DFT results

Formula	Space group	Case	Theory	Remark	Result	measured
Cu2MgMnS4(100) surface	I-42m, #121	10.6 Å film	HSE06 hybrid DFT	doubtful: it includes the strain energy of another functional's geometry	surface energy 0.30 J/m2	-
Co2PdTi2(100) surface	P4/mbm, #127	13.5 Å film	HSE06 hybrid DFT	-	density of states within about 0.2 eV of the Fermi level 0.584 states/eV per atom	-
CuHfZn(10-10) surface	P-62m, #189	5.8 Å film	BLYP	doubtful: it includes the strain energy of another functional's geometry	surface energy 1.90 J/m2	-
Ga4AlAs5	Cm	(010) surface, 4.0 Å film	r²SCAN+D3(BJ)	doubtful: it includes the strain energy of another functional's geometry	surface energy 0.72 J/m2	-
RhSb2Ti5	I4/mcm, #140	-	HSE06 hybrid DFT	-	density of states within about 0.4 eV of the Fermi level 0.823 states/eV per atom	-
K2Ni3S4(010) surface	Fddd, #70	9.9 Å film	HSE06 hybrid DFT	doubtful	work function 4.16 eV	-
AuCuGe2La(100) surface	I-4m2, #119	10.7 Å film	SevenNet-0 (machine-learned potential)	-	surface energy 0.77 J/m2	-
IrPt8	I4/mmm, #139	-	vdW-DF2	doubtful: it includes the strain energy of another functional's geometry	formation energy 0.22 eV/atom	-
Sb6Y5Zr	C2/m, #12	neutral missing Y atom (v_Y) (site 1 of 3), 36-atom cell, from the pure elements	r2SCAN meta-GGA	doubtful	formation energy 3.88 eV	-
HgS2Sn	P-1, #2	-	DFT-LDA	-	density of states within about 0.2 eV of the Fermi level 0.379 states/eV per atom	-
Cu3Nb2O8	P-1, #2	Sc-on-Cu substitution (Sc_Cu) (site 2 of 2), 16.7% Sc	r²SCAN+rVV10	not the ground state	net spin moment of the cell 4 μB; largest spin moment on one atom 0.664 μB	-
SrScP	-	(100) film, about 10 Å thick (on the ordered crystal's own axes)	vdW-DF3-opt1	-	density of states within about 0.2 eV of the Fermi level 0.861 states/eV per atom	-
Ba2Se4Ti	P21/m, #11	neutral missing Ba atom (v_Ba) (11-fold site), 28-atom cell	DFT (PBEsol)	doubtful	net spin moment of the cell 0.386 μB; largest spin moment on one atom 0.054 μB	-
CuH2O5Se	P-1, #2	neutral missing O atom (v_O) (site 5 of 5), 36-atom cell	DFT (PBEsol)	doubtful	net spin moment of the cell 4 μB	-
A15 SnTa3	-	-	GAM	-	density of states within about 0.4 eV of the Fermi level 0.961 states/eV per atom	-
AsGa6PSb4	C2, #5	-	HSE06 hybrid DFT	-	density 5.323 g/cm³; mean distance to the nearest neighbour 2.492 Å; lattice constant a 13.30 Å; lattice constant b 5.944 Å; lattice constant c 8.415 Å; β of the conventional cell 108.4 °	-
PtSe4Zr	C2/m, #12	-	PET-MAD-S 1.6+D3(BJ) (machine-learned potential)	-	volume 23.7 Å³/atom	-
europium diiodide	Pbca, #61	Te-on-I substitution (Te_I) (3-fold site), 1 in 16	MGGAC	-	net spin moment of the cell 55 μB; largest spin moment on one atom 6.610 μB	-
CoO8Sr4Ti	Cmmm, #65	neutral O self-interstitial (O_i), 28-atom cell	r²SCAN+rVV10	doubtful	net spin moment of the cell 2 μB	-
Fe4NbTi	P-3m1, #164	-	SevenNet-0 (machine-learned potential)	-	volume 12.8 Å³/atom	-
Co3Cu2Ni5	P3m1, #156	-	DFT (PBEsol)	-	formation energy 0.03 eV/atom	-
N3Sc2Zr2	-	(001)-oriented film, about 11 Å thick (on the ordered crystal's own axes), with Hf for the outermost Zr	r2SCAN meta-GGA	-	work function 3.69 eV	-
cadmium telluride	-	Ta-on-Cd substitution (Ta_Cd), 1 in 16	r2SCAN meta-GGA	doubtful: the moment doesn't fit the electron count, so bands are partly filled on this k-mesh	theoretical widest gap near the Fermi level 0.839 eV; theoretical gap between filled and empty levels 0.000 eV	undoped CdTe (F-43m): band gap 1.44 eV
HgLi4P2	R-3m, #166	Mn-on-Li substitution (Mn_Li) (6-fold site), 1 in 16	r2SCAN meta-GGA	-	theoretical gap between filled and empty levels 0.000 eV	-
Cr6LaS8	R-3, #148	-	PBEsol+DMFT	-	largest lasting moment of a d shell in the paramagnet 0.229 μB; largest instantaneous moment of a d shell 1.928 μB	-
AgZr4	I4/mmm, #139	-	r2SCAN meta-GGA	-	lattice constant a 3.202 Å; lattice constant c 21.39 Å	-
CoRh3Sb8	P1, #1	-	DFT (PBEsol)	-	formation energy -0.42 eV/atom	-
Al5Ni2Ti4	P2/m, #10	-	DFT (PBEsol)	-	density of states within about 0.4 eV of the Fermi level 0.676 states/eV per atom; shear modulus (Hill average) 76.18 GPa; Young's modulus (Hill average) 189.9 GPa; highest zone-centre vibration of the computed cell 378.3 cm⁻¹; Poisson's ratio (Hill average) 0.246; longitudinal speed of sound in a polycrystal 7.151 km/s	-
Al3CoNi3Pt(110) surface	P4mm, #99	4.0 Å film	r2SCAN meta-GGA	-	density of states within about 0.2 eV of the Fermi level 0.682 states/eV per atom	-
CaMg5Se6	P31m, #157	-	HSE06 hybrid DFT	-	theoretical band gap 3.57 eV	-
Cu2HgS3SnTe	Cm, #8	Se-on-S substitution (Se_S) (site 2 of 2), 1 in 12	HSE06 hybrid DFT	-	substitution energy -0.01 eV	-
Al3AsSb2	P63mc, #186	neutral missing Al atom (v_Al) (next to 3 As and 1 Sb), 48-atom cell	r²SCAN+D4	doubtful: the moment doesn't fit the electron count, so bands are partly filled on this k-mesh	net spin moment of the cell 1.533 μB; largest spin moment on one atom 0.272 μB	-